Calculated properties

Task: estimate the GGA-PBEsol result for the (100) facet of CdHg2STe2 (No. 36) (13.3 Å thick layer).
Answer: IP 5.3 eV

Q: What does HSE give for Lu2C3N6 (No. 155)?
A: The volume is 15 Å3/atom.
Measurements on it find a volume of 15.16 Å³/atom (293 K, diffraction).